Calculated properties

r2SCAN meta-GGA run on Ta4NbN5 in P-6m2 finished: calculated bandgap = 0.00 eV
HSEsol run on ScGe2SbTe5 in P3m1, +1% biaxial strain in the (0001) plane finished: calculated bandgap = 0.63 eV
GW (G₀W₀@PBEsol) run on TiGeO4 in Cmmm finished: calculated bandgap = 2.81 eV
optB88-vdW run on Ta2O5 in C2/m, -1.5% biaxial strain in the (001) plane finished: calculated bandgap = 2.12 eV [measured: unstrained Ta2O5 (Amm2): band gap 4.0 eV (powder, diffuse reflectance)]
r2SCAN meta-GGA run on wurtzite SnC in P6_3mc finished: calculated bandgap = 1.16 eV
B3LYP run on HfSn3S7Se in Pm, +2% uniaxial strain along [100] (remark: doubtful: the step to a band edge, which was taken from another method's bands, may not hold here) finished: calculated bandgap = 0.81 eV
DFT (PBE) run on ScGaAlInO6 in R3 finished: calculated bandgap = 2.97 eV
r2SCAN meta-GGA run on stannite-type Ag2ZnGeS4, on the lattice of Ag2ZnSnS4 finished: calculated bandgap = 0.83 eV [measured: unstrained Ag2ZnGeS4 (tetragonal, I-42m): band gap 2.5 eV]
LDA (VWN) run on CsCl-type RbCl, +3.6% uniaxial strain along [110] finished: calculated bandgap = 4.59 eV [measured: unstrained RbCl (rock salt, Fm-3m): band gap 8.5 eV (mostly low-temperature values)]
r2SCAN meta-GGA run on Mo2Ni in P-3m1, on the lattice of Ru2Ni finished: calculated bandgap = 0.00 eV
GW (G₀W₀@PBE) run on 2H-SiC in P63mc, +2% biaxial strain in the (0001) plane finished: calculated bandgap = 3.25 eV [measured: unstrained SiC (2H, P63mc): band gap 3.2 eV]
PW91 run on ZrSiO4 in Cmmm finished: calculated bandgap = 1.50 eV [measured: ZrSiO4 (I41/amd): band gap 7.1 eV (estimate from synchrotron-excited luminescence spectra)]
WC run on WZ InP finished: calculated bandgap = 0.60 eV [measured: InP (P63mc): band gap 1.42 eV (nanostructure, 300 K, photoluminescence)]
revTPSS run on polar orthorhombic HfO2 in Pca2_1, -2.4% uniaxial strain along [010] finished: calculated bandgap = 4.52 eV [measured: HfO2 (phase not stated): band gap 6.0 eV (gate dielectric)]
HSE06@PBE run on SiGe5N8 in Pm finished: calculated bandgap = 4.04 eV
GW (G₀W₀@PBE) run on GeSiO4 in Cmmm, +1% biaxial strain in the (100) plane finished: calculated bandgap = 5.20 eV
DFT-LDA run on PbSnO2, two-dimensional crystal finished: calculated bandgap = 2.55 eV
GW (G₀W₀@PBE) run on MgO, -1.6% biaxial strain in the (111) plane finished: calculated bandgap = 7.15 eV [measured: unstrained MgO (rock-salt, Fm-3m): band gap 7.8 eV (approximate)]
DFT (PBE) run on MnFePt2Ni4 in C2/m, +2.25% uniaxial strain along [001], other dimensions held finished: calculated bandgap = 0.00 eV
PBE+SOC run on MgAgAs-type LuAuSn, at 1 GPa finished: calculated bandgap = 0.00 eV
DFT (PBE) run on VPtNi in Pmmm, -1.5% biaxial strain in the (001) plane finished: calculated bandgap = 0.00 eV
RPBE+D3 run on Sn2S2SeTe in P3m1, +2% biaxial strain in the (0001) plane finished: calculated bandgap = 0.00 eV
PBE0 run on LiAgSe in P4/nmm, -1% biaxial strain in the (001) plane finished: calculated bandgap = 1.64 eV
DFT (PBEsol) run on BaSrV2S6 in P-6m2 finished: calculated bandgap = 0.00 eV